* anatase TiO2 [I41/amd], +4.5% shear strain between [001] and [100]: HSE06+BSE binding energy of the first direct exciton 0.359 eV, excitation energy of the lowest-lying bright excitonic state 3.599 eV, BSE refractive index at 589 nm 2.587 [experimental value: TiO2 (I41/amd): exciton binding 0.18 eV (for the direct exciton, relative to the direct gap, at 20 K, by photoemission and ellipsometry, on an n-doped single crystal); unstrained TiO2 (anatase, I41/amd): refractive index 2.55 (in air)]